DFT results

formula, symmetry, case, theory, remark, result, measured
Al2Si2O7, "Fdd2, no. 43", -, hybrid DFT (HSE06), -, atomic volume 10.3 A^3/atom, -
Sr2Bi2ZnTi3O12, Cm, (22-1) surface, DFT (r2SCAN), -, surface energy per unit area 0.95 J/m^2, -
lithium monoboride (LiB), "R-3m, no. 166", spin-orbit: if heavy, isotropic Eliashberg theory in r²SCAN, -, r2SCAN superconducting transition temperature from isotropic Eliashberg theory including any spin-orbit correction 7.5 K, -
Ta3Cr8Al, "P3m1, no. 156", -, DFT (r2SCAN), -, heat of formation 0.07 eV atom⁻¹, -
CaZr(BO3)2, R-3, -, DFT (r2SCAN), -, atomic volume 11.3 A^3/atom, -
orthorhombic iron ditelluride, -, -, DFT (r2SCAN), -, electronic contribution to the dielectric constant from r2SCAN 20.01, -
CsLiGa2S2Cl4, P1, -, HSEsol, -, heat of formation -1.46 eV atom⁻¹, -
Ba2MgH2O2, I4/mmm, -, hybrid DFT (HSE06), -, theoretical direct band gap 4.32 eV; ρ 4.72 g/cm³; ΔE vs. competing phases 11 meV atom⁻¹, -
PrHf2F11, Ibam, -, DFT (r2SCAN), 4f moments left out, net spin moment 0.00 μB per atom, -
Cs4TlPb2BiO6, "P2_1, no. 4", -, hybrid DFT (HSE06), -, theoretical E_gap 2.12 eV, -
MoTc2C2, P63/mmc, -, DFT (r2SCAN), -, R(58.4 nm) from TDDFT 35.0 %; R(30.4 nm) from TDDFT 0.62 %; TDDFT absorption depth at 58.4 nm 4.6 nm; TDDFT absorption depth at 30.4 nm 15.9 nm, -
Mg3CdTe4, Pmn21, -, hybrid DFT (HSE06), -, theoretical direct band gap 2.83 eV; ρ 4.22 g/cm³; ΔE vs. competing phases 2 meV atom⁻¹, "Mg3CdTe4 (alloy, F-43m): band gap = 2.8 eV (film)"
Li3CaB6C6, P-31m, -, DFT (r2SCAN), -, ρ 2.16 g/cm³; cohesive energy of the solid 5.95 eV atom⁻¹; electronic DOS g(EF) 0.189 per eV per atom, -
Li2CrO3, "C2/m, no. 12", -, r²SCAN+U, -, fraction of the positive contribution to thermal expansion canceled by modes with negative Grüneisen parameters at room temperature (r2SCAN+U) 0.00 %, -
Ti3GaC2, P63/mmc, -, DFT (r2SCAN), -, ρ 5.26 g/cm³; ΔE vs. competing phases -9 meV atom⁻¹; cohesive energy of the solid 6.28 eV atom⁻¹; electronic DOS g(EF) 0.28 per eV per atom, -
VW3, "Fm-3m, no. 225", -, DFT (r2SCAN), -, atomic volume 15.2 A^3/atom, -
Ca2AgNi2V2O8(AsO4), "Ibca, no. 73", -, r²SCAN+U, -, "Λ50 (r2SCAN+U phonon BTE, 300 K) 34.2 nm; four-phonon scattering fraction for heat-carrying modes at room temperature from the Boltzmann transport equation with r2SCAN+U 8.0 %", -
La8Mg2P3S6, "R-3m, no. 166", -, DFT (PBEsol), -, ρ 5.27 g/cm³; ΔE vs. competing phases 12 meV atom⁻¹; electronic DOS g(EF) 0.45 per eV per atom, -
Mg2CdIn6Ge3P12, I-42m, -, DFT (r2SCAN), -, shear elastic modulus 35 GPa; E-modulus 91 GPa, -
cadmium cyanamide (CdCN2), "R-3m, no. 166", -, r²SCAN+D4, -, net spin moment 0.00 μB per atom, -
CaCdF4, "I4_1/amd, no. 141", -, DFT (r2SCAN), -, heat of formation -3.37 eV atom⁻¹, -
NbRuP, "F-43m, no. 216", -, hybrid DFT (HSE06), -, theoretical E_gap 0.92 eV, -
bismuth oxyselenide (Bi2O2Se), "I4/mmm, no. 139", -, hybrid DFT (HSE06), -, theoretical E_gap 1.10 eV, -
PdPtH, "P-6m2, no. 187", -, r²SCAN+rVV10, -, ρ 14.92 g/cm³; ΔE vs. competing phases 173 meV atom⁻¹; cohesive energy of the solid 4.21 eV atom⁻¹; electronic DOS g(EF) 0.40 per eV per atom, -